Simulation summary

With PET-OMAD-S (machine-learned potential), we obtain for AuScSi (P6̄2m, No. 189) an average volume per atom of 17.0 Å³/atom. When AuScSi (P-6m2) is measured, the volume is 17.42 Å³/atom (diffraction). Calculations on a phosphorus atom occupying a sulfur lattice site (P_S) (4-fold site) in TaAgS₃ (Cmcm, No. 63) (16.7% P) with PBEsol (remark: doubtful) yield a density of states N(E) averaged over approximately EF ± 0.4 eV of 0.251 states/eV per atom. Calculations on a cobalt atom occupying a platinum lattice site (Co_Pt) in PtPdSrAs₂ (Cmme, No. 67) (1 in 6) with PBEsol yield a density of states N(E) averaged over approximately EF ± 0.4 eV of 0.505 states/eV per atom. Calculations on Sn₃N₄ (P31c, No. 159) with PBEsol yield a lattice parameter along the a axis of 9.105 angstrom and a c lattice constant of 6.592 angstrom.